DFT results

At the r2SCAN level, PdTa₅ in Cmmm shows a ρ of 16.08 g/cm3, a mean NN distance of 2.788 angstrom, a unit-cell edge length a of 4.672 angstrom, a length of lattice vector b of 13.50 angstrom, a cell parameter along the c axis of 3.309 angstrom and a mean first-shell distance ⟨R⟩ for the Ta site of 2.992 angstrom.

According to B3LYP, AlO in Imm2 has a computed band gap Eg of 3.75 eV.

According to r2SCAN, AgPdMg₂ in P4/mmm (remark: doubtful) has a density of states within about 0.2 eV of the Fermi energy of 0.326 states/eV per atom and an average electron speed at the Fermi level of 9.336 10⁵ m/s.

At the PBEsol level, ordered Cs₁.₅Rb₀.₅Se in P4̄m2 shows a bulk modulus B0 of 14 GPa.

At the r2SCAN level, ZnCd₂S₃ in Cmc2₁ shows a V/N of 23.3 Å³/atom.

According to PBEsol, PdRb₂AsP in P2₁/m (+1.2% biaxial strain in the (001) plane) has a lowest zone-centre optic mode frequency (negative when imaginary) of 42.24 cm-1.

According to PET-OMAD-S (machine-learned potential), GaRu₂W in Fm3̄m (remark: doubtful: the cell is unstable against strain in DFT) has a c11 of 259.1 GPa, a c12 of 266.6 GPa and a c44 of 115.5 GPa.

At the PBEsol level, CuCaAs in P6₃/mmc shows a c44 of 39.28 GPa, a Hill-averaged Poisson ratio of 0.224, an aggregate compressional wave velocity VP of 5.133 km s⁻¹, a polycrystalline shear wave velocity of 3.062 km s⁻¹ and a Debye temperature (elastic) of 375.6 K.

At the HSE06 level, YRuCu in Imma (+2% biaxial strain in the (001) plane) shows a density of states within about 0.2 eV of the Fermi energy of 0.500 states/eV per atom, an elastic strain energy of 8.069 meV/atom and an average in-plane stress (tensile positive) of 3.570 GPa.

At the HSE06 level, NbHf₃C₄ in P4/mmm (on the lattice of Hf3ZrC4) shows a computed band gap Eg of 0.00 eV.

At the r2SCAN level, RuNi₂Co in I4/mmm shows a formation energy from the elements of 0.24 eV/atom.

According to PBEsol+SOC, NbSiAs in P4/nmm (on the lattice of NbSiSb) has a density of states within about 0.2 eV of the Fermi energy of 0.263 states/eV per atom.

At the AM05 level, Na₃Ba₂CaP₂Bi in Amm2 (remark: doubtful) shows an average high-frequency dielectric constant of 10.08 and a directionally averaged long-wavelength refractive index of 3.175.

At the r2SCAN level, GaPd₂La in R3̄m shows a formation energy from the elements of -0.87 eV/atom.

At the HSE03+SOC level, AgLi₂SO₄F in P4̄2m shows a computed band gap Eg of 3.59 eV.

According to HSE06, KHSe in R3m has a V/N of 26.5 Å³/atom.

According to HSE06, Al₃InZn in Cm has a V/N of 19.6 Å³/atom.

At the PET-MAD-S 1.6 (machine-learned potential) level, Zn₃Mg₃S₄Se₂ in P3m1 (remark: without LO-TO splitting) shows a top zone-centre optical mode of 407 cm-1.

At the revPBE0 level, SnGeHfO₆ in P312 shows a computed band gap Eg of 4.26 eV.

According to HSE06, PtNb₃Hf₂ in R3̄m (remark: without LO-TO splitting) has a top zone-centre optical mode of 291 cm-1.

Experimentally, unstrained GeS (Pnma) has a band gap of 1.65 eV. At the LDA level, germanium monosulfide in P3m1 (+2% biaxial strain in the (0001) plane, other dimensions held) (remark: doubtful: it relaxed to a cell whose proportions differ from the given one's by over 8%) shows a computed band gap Eg of 0.00 eV.

At the HSE06 level, ZnCs₄As₂ in R3̄m shows a V/N of 46.7 Å³/atom.

Measurements on S (Fddd) at ambient pressure find a volume of 25.76 Å³/atom (298 K, diffraction). According to LDA, S in Cmme (at 4 GPa) has a V/N of 18.9 Å³/atom.

According to PBEsol, Al₃NPAs in P3m1 (+1% uniaxial strain along [1-100]) (remark: without LO-TO splitting) has a top zone-centre optical mode of 681 cm-1.

According to PET-OMat-S (machine-learned potential), Re₂SrBa₂O₈ in R3̄m (remark: not the ground state) has a V/N of 17.4 Å³/atom.

At the GAM level, Sc3CoAl3Sn2 in P-62m shows a V/N of 18.6 Å³/atom.

Experiment gives unstrained BaAl2O4 (P63) a band gap of 5.8 eV (approximate). According to HSE06, BaAl2O4 in Ama2 (-1% biaxial strain in the (001) plane) has a computed band gap Eg of 5.61 eV.

According to PBEsol+D3, RbMgCl3 in Pm-3m (-1% biaxial strain in the (110) plane) has an elastic strain energy of 1.508 meV/atom and an average in-plane stress (tensile positive) of -0.814 GPa.

At the CAM-B3LYP+SOC level, ThHfBr₈ in I4̄m2 shows a bulk modulus B0 of 32 GPa.

At the LDA level, K3P in P63/mmc shows a V/N of 31.5 Å³/atom.

According to r2SCAN, In₄Au₂Ni in R3̄m has a ρ of 10.10 g/cm3, a mean NN distance of 2.664 angstrom, a unit-cell edge length a of 4.281 angstrom, a cell parameter along the c axis of 28.34 angstrom and a ⟨d⟩ from the Ni site to its 8 NNs of 2.665 angstrom.

At the rev-vdW-DF2 level, PtLaP in P6̄m2 shows a V/N of 21.0 Å³/atom.